First-principles data

According to DFT (PBEsol), MgCdZn$_{4}$O$_{6}$ in Cm, No. 8 has a hole mass (harmonic mean over directions) of 0.426 m_e.

According to DFT (PBEsol), YAl$_{4}$N$_{5}$ in I4/mmm, No. 139 has a formation energy of -1.19 eV/atom.

At the DFT (PBE) level, Sn$_{2}$SeCTe$_{5}$ in P3m1, No. 156 shows a calculated band gap of 0.00 eV.

At the DFT (PBE) level, Mn$_{2}$Fe$_{5}$Ni in Amm2, No. 38 shows a density of states within about 0.2 eV of the Fermi level of 1.541 states/eV per atom, a spin polarisation near the Fermi level of 1.94 % and a largest spin moment on one atom of 2.117 μB.

According to HSE06 hybrid DFT, Sc3BPb in Pm-3m has a calculated band gap of 0.00 eV.

According to HSE06 hybrid DFT, Rb$_{2}$NiF$_{6}$ in Fm$\bar{3}$m, No. 225 (+1% biaxial strain in the (001) plane) has a calculated band gap of 4.40 eV.

According to DFT (PBEsol), Co$_{2}$ZnSn in P4/mmm, No. 123 (spins ferromagnetic) has a net magnetic moment of 0.09 μB/atom.

At the DFT (PBE) level, CoPtCuNi in P4mm (on the lattice of CoPtPdNi) shows a mean distance to the nearest neighbour of 2.620 Å and a mean distance from the Cu site to its 12 nearest neighbours of 2.639 Å.

At the DFT (PBEsol) level, wurtzite CdTe in P6$_{3}$mc, No. 186 shows a shear modulus (Hill average) of 13.59 GPa, a Young's modulus (Hill average) of 36.75 GPa, an elastic constant C11 of 60.35 GPa, an elastic constant C12 of 34.18 GPa and an elastic constant C13 of 28.02 GPa. Measurements on CdTe (F-43m) find a shear modulus of 13.9 GPa (polycrystal) and a Young's modulus of 38.4 GPa.

At the DFT (PBEsol) level, Cd$_{2}$HgS$_{3}$ in P3m1, No. 156 shows a mean electron effective mass of 0.05 m_e.

At the r2SCAN meta-GGA level, Ni$_{3}$Al$_{2}$O$_{6}$ in Pnnm, No. 58 shows a net magnetic moment of 0.00 μB/atom.

At the DFT (PBEsol) level, a free-standing 2D crystal of PbCl$_{2}$ (+4.5% biaxial strain in its plane) (remark: without LO-TO splitting) shows a highest zone-center phonon frequency of 163 cm-1.

According to GLLB-SC, MgCdSSe in P3m1, No. 156 has a hole mass (harmonic mean over directions) of 0.564 m_e.

At the DFT (PBE) level, Ba$_{2}$RuTaO$_{6}$ in P4/mmm, No. 123 (+1% biaxial strain in the (001) plane) shows a volume of 13.9 Å³/atom.

According to DFT (PBE), Pb2SnZr3O9 in P-3m1 (on the lattice of Pb2SnTi3O9) has a calculated band gap of 2.09 eV.

According to DFT (PBE), Ta$_{2}$Nb$_{2}$TiC$_{5}$ in Cm, No. 8 has a lattice constant a of 10.45 Å, a lattice constant b of 3.149 Å, a lattice constant c of 7.719 Å, a density of 9.848 g/cm³, a mean distance to the nearest neighbour of 2.201 Å and a β of the conventional cell of 119.5 °.

At the HSE06 hybrid DFT level, Na6O2BrI in P4/mmm shows a calculated band gap of 3.22 eV.

At the DFT (PBE) level, a free-standing 2D crystal of ordered Sn$_{0.5}$Ge$_{0.5}$O shows a calculated smallest direct gap of 3.173 eV.

At the DFT (PBEsol) level, MgCoO$_{2}$ in R$\bar{3}$m, No. 166 shows a volume of 9.2 Å³/atom.

At the GFN1-xTB (tight binding) level, 3C-SiC in F-43m shows an energy relative to the R3m structure of -418.2 meV/atom.

According to DFT (PBEsol), Li$_{2}$CaSiO$_{4}$ in P3$_{1}$21, No. 152 (+2.4% uniaxial strain along [0001]) (remark: doubtful) has a hole mass (harmonic mean over directions) of 4.874 m_e.

According to rigid-ion Morse (force field), SnGeSiO$_{6}$ in P2, No. 3 has a lowest optical phonon at the zone centre (negative if imaginary) of -38.87 cm⁻¹.

According to HSE06 hybrid DFT, a free-standing 2D crystal of WSSe (+0.75% biaxial strain in its plane) (remark: doubtful) has an ionization energy of 6.18 eV.

According to vdW-DF-C09, KRbH2 in P4/mmm has a formation energy of -0.35 eV/atom.

According to r²SCAN+SOC, L12 LaPb3 in Pm-3m (-2% biaxial strain in the (001) plane) has a volume of 29.8 Å³/atom. In experiments on unstrained LaPb3 (Pm-3m), the volume is 29.52 Å³/atom (diffraction).

At the HSE06 hybrid DFT level, GaAlBN$_{3}$ in P3m1, No. 156 (at 12 GPa) shows a calculated smallest direct gap of 5.102 eV.

At the PBE+U level, LiFeSnO$_{4}$ in Imma, No. 74 shows a lattice constant a of 6.054 Å, a lattice constant b of 6.300 Å and a lattice constant c of 8.728 Å.

According to r2SCAN meta-GGA, Cs$_{2}$NaScCl$_{6}$ in P4/mmm, No. 123 (at 8 GPa) has a volume of 23.8 Å³/atom.

According to PBE+D3(BJ), B2 CaTl (+3.38% shear strain between [001] and [110]) (remark: without LO-TO splitting) has a highest zone-center phonon frequency of 149 cm-1.

At the r2SCAN meta-GGA level, ordered TaAs$_{0.5}$P$_{0.5}$ in Imm2, No. 44 (+4.5% uniaxial strain along [010]) (remark: doubtful: the average over energy may be far from the value at the Fermi level itself, and can even change the other way) shows a density of states within about 0.2 eV of the Fermi level of 0.125 states/eV per atom.

According to PET-OMat-S (machine-learned potential), ordered Ta$_{0.5}$Nb$_{0.5}$Ru in P4/mmm, No. 123 has a bulk modulus of 225 GPa.

According to DFT (PBE), Pb$_{3}$Hf$_{2}$TiO$_{9}$ in P4/mmm, No. 123 (remark: without LO-TO splitting) has a highest zone-center phonon frequency of 729 cm-1.